Simulation summary

## CdHg2Te3 (F222)
DFT-r2SCAN results
density of states within about 0.2 eV of the Fermi level: 0.385 states/eV per atom

## K2NiF4-type Ca2GeO4, (100)-plane biaxial strain: +1.5%
PBEsol+D3 results
electron effective mass: 0.40 electron masses

## ZrCrGaC (P3m1)
MACE-MPA-0 (machine-learned potential) results
shear modulus (Hill average): 70.45 GPa
Young's modulus (Hill average): 179.3 GPa
elastic constant C11: 211.2 GPa
elastic constant C12: 77.03 GPa
elastic constant C13: 97.46 GPa
elastic constant C33: 219.9 GPa

## BaPtO3 (P6322)
DFT-HSE06 results
remark: doubtful
electron effective mass: 1.45 electron masses

## Rh2Cu3 (R-3m)
PET-OMat-S (machine-learned potential) results
elastic constant C44: 66.18 GPa
Poisson's ratio (Hill average): 0.303
longitudinal speed of sound in a polycrystal: 5.274 km/s
transverse speed of sound in a polycrystal: 2.805 km/s
elastic Debye temperature: 397.5 K

## C16H30Si2 (P-1), at 2 GPa
rVV10 results
remark: doubtful
electron effective mass: 3.37 electron masses

## MnFe6Ge6 (Immm)
DFT-r2SCAN results
density of states within about 0.4 eV of the Fermi level: 0.439 states/eV per atom
spin polarisation near the Fermi level: -25.75 %
largest spin moment on one atom: 3.942 μB

## W2MoCrN4 (P-6)
PET-OMat-S (machine-learned potential) results
formation energy: -0.4 eV per atom

## Sc3Hf2TaCo6 (Cmmm), lattice fixed to that of Sc3Hf2TaIr6
r2SCAN+rVV10 results
magnetic moment: 0.4 μB per atom

## Nb15Mo (Cmmm)
DFT-r2SCAN results
density of states within about 0.4 eV of the Fermi level: 1.283 states/eV per atom

## TiGeO4 (I-4)
DFT-r2SCAN results
remark: doubtful: two programs disagree under PBEsol
mean distance to the nearest neighbour: 1.749 Å
lattice constant a: 5.521 Å

## C14H16N2O6 (P-1), under 8 GPa pressure
r2SCAN+D3(BJ)-ATM results
volume: 7 Å³ per atom
measured: C14H16N2O6 (P-1) at ambient pressure: volume 9.51 Å³/atom (298 K, diffraction)

## AuNi2IO6 (R3)
DFT-PBEsol results
lowest optical phonon at the zone centre (negative if imaginary): -36.79 cm⁻¹

## Y2ScZn6Al6 (Fmmm), -1.2% axial strain in the [001] direction
BEEF-vdW results
density of states within about 0.4 eV of the Fermi level: 0.285 states/eV per atom

## HgMg3S3Te (R3m), lattice fixed to that of HgCd3S3Te
DFT-r2SCAN results
calculated smallest direct gap: 0.588 eV

## GaAlAsSb (P3m1), lattice fixed to that of GaAlPSb
DFT-r2SCAN results
elastic constant C44: 30.16 GPa
Poisson's ratio (Hill average): 0.291
longitudinal speed of sound in a polycrystal: 5.065 km/s
transverse speed of sound in a polycrystal: 2.752 km/s
elastic Debye temperature: 313.7 K